Computed values

crystal	symmetry	case	functional	remark	result	experiment
O4PtTi	P2/m	-	DFT-PBEsol	-	atomic volume 10.6 Å³ per atom	-
hexagonal close-packed aluminum	-	uniaxially strained by +0.8% along [0001]	DFT (LDA)	-	density of electronic states g(E) within roughly 0.2 eV on either side of the Fermi level 0.421 states/eV per atom; average Fermi velocity 14.70 10⁵ m/s	-
BiNa2Rb	Pmmn	-	DFT (r2SCAN)	doubtful: the gap is so narrow that the bands may be inverted	direction-averaged hole mass m_h (harmonic mean) 0.165 m_e	-
BBe2HO3	R-3c	-1.5% biaxial strain parallel to (0001)	DFT (r2SCAN)	-	electron effective mass 1.26 m_e	-
AuGaS2	I-42d	-	PBEsol+D3(BJ)	doubtful: it includes the strain energy of another functional's geometry	ΔE_f -0.41 eV per atom	-
InSc2Se	R-3m	-	DFT-PBEsol	-	lowest optical phonon frequency at Γ (imaginary shown as negative) 99.61 cm^-1	-
iron(II) oxide (FeO)	I4/mmm	lattice parameters set to FeN values	DFT-PBEsol	-	density of electronic states g(E) within roughly 0.4 eV on either side of the Fermi level 1.512 states/eV per atom; maximum spin magnetic moment on a single atom 2.902 Bohr magnetons	FeO (Fm-3m): ordered moment = 4.03 μB (for Fe, for the composition Fe₀.₉₉O, at 8 K, by neutron diffraction, on a powder)
Mg2N4SiSn	I-4	-	MACE-MPA-0+D3(BJ) (machine-learned potential)	without LO-TO splitting	highest Γ-point phonon frequency 720 cm^-1	-
Y2Co2O5	P42/m	-	PET-OMat-S (machine-learned potential)	-	isotropic shear modulus μ (Hill approximation) 45.66 GPa; Young's modulus E in the Hill approximation 120.2 GPa; stiffness matrix element C11 196.1 GPa; stiffness matrix element C12 83.32 GPa; stiffness matrix element C13 36.29 GPa; stiffness matrix element C33 280.3 GPa	-
La2O6PbZn	R-3	-	DFT-PBEsol	-	strong optical absorption onset E_onset at 10 μm⁻¹ 2.618 eV; reflectance R at λ = 589 nm 22.19 %; refractive index at 589 nm 2.779; extinction coefficient κ (λ = 589 nm) 0.069; refractive index at 193 nm 2.262; extinction coefficient κ (λ = 193 nm) 0.952	-
Na2LiAg3C6	R32	-	PET-OMat-S+D3(BJ) (machine-learned potential)	-	ΔE_f 0.47 eV per atom	-
TiNb2In	P42/mmc	-	vdW-DF3-opt1	-	atomic volume 18.1 Å³ per atom	-
C5H5FBrN	P21/m	at 6 GPa	DFT (LDA)	-	calculated E_gap 2.16 eV	-
Hg2MgSTe2	I-4m2	-	optPBE-vdW	without LO-TO splitting	highest Γ-point phonon frequency 262 cm^-1	-
ruthenium (Ru)	-	strained +2.25% in shear between [1-100] and [0001]	EAM (force field)	-	E_strain 4.268 meV atom⁻¹; τ_shear 4.497 GPa	-
CuGa2Sc2	Amm2	-	MACE-MPA-0 (machine-learned potential)	-	bulk modulus B 80 GPa	-
Cl8KNaTl2	I-4	-	MACE-MPA-0 (machine-learned potential)	-	atomic volume 31.2 Å³ per atom	-
Cd4S3Te3Zn2	Cm	+1% biaxial strain parallel to (001)	Stillinger-Weber (force field)	-	atomic volume 27.4 Å³ per atom	-
MoN2Zn	P63mc	-	DFT (r2SCAN)	-	strong optical absorption onset E_onset at 10 μm⁻¹ 1.920 eV; reflectance R at λ = 589 nm 43.98 %; refractive index at 589 nm 4.613; extinction coefficient κ (λ = 589 nm) 1.197; refractive index at 193 nm 2.301; extinction coefficient κ (λ = 193 nm) 2.455	-
GeY	F-43m	-	SCAN	-	density of electronic states g(E) within roughly 0.2 eV on either side of the Fermi level 1.918 states/eV per atom; average Fermi velocity 1.770 10⁵ m/s	-
Ga6La3Mg5Sc	F222	-	DFT-PBEsol	-	density 4.904 g cm⁻³; mean nearest-neighbour (NN) spacing 2.756 Å; a 6.220 Å; b-axis lattice constant 11.69 Å; lattice constant c 18.65 Å; average distance from the Mg site to its 8 nearest neighbors 2.945 Å	-
SrTe4Y2	P2/m	-	DFT (LDA)	-	direction-averaged hole mass m_h (harmonic mean) 0.317 m_e	-
GeLa2SiZn6	Amm2	-	hybrid DFT (HSE06)	-	ΔE_f -0.52 eV per atom	-
Co4EuP3	P4/mmm	-	hybrid DFT (HSE06)	-	density of electronic states g(E) within roughly 0.2 eV on either side of the Fermi level 0.284 states/eV per atom; degree of spin polarisation around E_F 13.85 %; maximum spin magnetic moment on a single atom 6.898 Bohr magnetons	-
P2Te2S	R-3m	-	r²SCAN+D3(BJ)	-	direction-averaged hole mass m_h (harmonic mean) 0.249 m_e	-
FLi6O5P	F-43m	-	hybrid DFT (HSE06)	-	calculated E_gap 7.28 eV	-
AlGaSSe2TeZn	P1	-	TPSSh	-	calculated minimum vertical band gap 2.254 eV	-
bismuth niobate (BiNbO4)	Cmc21	-1.5% biaxial strain parallel to (001)	DFT (r2SCAN)	-	direction-averaged hole mass m_h (harmonic mean) 1.600 m_e; E_strain 5.321 meV atom⁻¹; average in-plane stress (tensile positive) -3.812 GPa	-
ε-titanium monoxide	-	-	HSE12s	-	density of electronic states g(E) within roughly 0.2 eV on either side of the Fermi level 0.064 states/eV per atom	-
TaNb3Co4P4	Pm	at 9 GPa	DFT (LDA)	-	density of electronic states g(E) within roughly 0.4 eV on either side of the Fermi level 0.684 states/eV per atom	-
Ga2HfMgO6	R3	uniaxially strained by +1.5% along [0001]	MACE-MPA-0+D3(BJ) (machine-learned potential)	-	atomic volume 10.7 Å³ per atom	-
Nb3GeN	Cmcm	-	PET-OMat-S (machine-learned potential)	-	ΔE_f -0.74 eV per atom	-